DFT results

compound; space group; lab value; method; calculated smallest valence-to-conduction band gap at the same k-point [eV]
orthorhombic iodine; Cmce, No. 64; band gap 1.3 eV; GW (G0W0@HSE06); 2.506
BaHf4O9; Pmmn, No. 59; -; GW (G0W0@PBE); 5.901